DFT results

Neutral O at an interstitial site in hexagonal Hf4GaSnN2 [P-6m2] (32-atom host supercell, chemical potentials taken from the elemental phases) was studied in GGA-PBEsol, where its formation energy E_f equals -2.99 eV.
Within r²SCAN, a (001) slab of BaAuGa2 (thickness ≈ 14 Å, indices referred to the ordered cell, Al substituted for the outermost Ga) is found to have a density of electronic states g(E) within roughly 0.2 eV on either side of the Fermi level of 0.532 states/eV per atom.
The (110) surface of Bi3InTe6 [Cmc21] (9.6 Å film) was studied in PBEsol+D3(BJ), where its electron affinity equals 4.56 eV.
Within sX-LDA, a monoclinic InHBr(110) slab [C2/m] (12.7 Å thick film) (remark: doubtful: the cells may differ in a second way, such as a distortion that only some of them made, so their differences needn't come from the stated change) is found to have an ionisation energy of 5.88 eV.
an orthorhombic CdHg2S3(100) slab [Cmc21] (12.4 Å thick film) was studied in r²SCAN, where its computed min. direct gap equals 1.442 eV.
Li substituting for Ag in Pt6AgSn [P4/mmm] (1 in 4) was studied in mBEEF (remark: doubtful: it includes the strain energy of another functional's geometry), where its substitutional energy equals -2.19 eV.
When LaNbO4 (C2/c) is measured, the optical gap is 4.35 eV (from a fit that allows for excitons, at an unstated temperature, by diffuse reflectance, on a powder). Within HISS, Ta incorporated on the Nb sublattice in scheelite LaNbO4 (sublattice concentration 1/8) is found to have a computed maximum bandgap in the neighbourhood of the Fermi energy of 6.756 eV and a computed HOMO-LUMO gap of 6.756 eV.
rhombohedral GeTiTe3 [R-3] was studied in r2SCAN+D3(BJ) (remark: doubtful), where its ΔH_f equals -0.46 eV atom⁻¹.
monoclinic Sn2SiSeS3 [Cm] was studied in HSE, where its computed electronic band gap equals 1.43 eV.
Within GGA-PBEsol, a monoclinic Zr2NiCu(001) slab [P21/m] (17.8 Å thick film) is found to have a specific surface energy of 2.15 J m⁻².
Within r2SCAN+D3(BJ), a sheet of ZrTiS4 [P2/m] (1 layer) is found to have a directional harmonic mean hole mass ⟨1/m_h*⟩⁻¹ of 0.222 m_0.
monoclinic ordered PbSe0.5Te0.5 [P2/m] was studied in PET-OMAD-S (machine-learned potential), where its volume equals 30.9 Å³ per atom.
Within r²SCAN, the (100) surface of YCo2BGe [I4mm] (7.4 Å film) is found to have an avg. NN distance r_NN of 2.149 angstrom, a film thickness t from the outermost nuclear positions of 5.840 angstrom and a shortest interatomic contact of 1.897 angstrom.
a tetragonal ScMn4P2(100) slab [P42/mnm] (13.5 Å thick film) was studied in r2SCAN+rVV10 (remark: doubtful), where its density of electronic states g(E) within roughly 0.2 eV on either side of the Fermi level equals 0.774 states/eV per atom.
monoclinic ZnBi2F8 [C2/m] was studied in PET-MAD-S 1.6 (machine-learned potential), where its incompressibility equals 73 GPa.
a monoclinic Ca2Hf3O8(100) slab [C2/m] (10.5 Å thick film) was studied in HSEsol, where its computed electronic band gap equals 4.57 eV.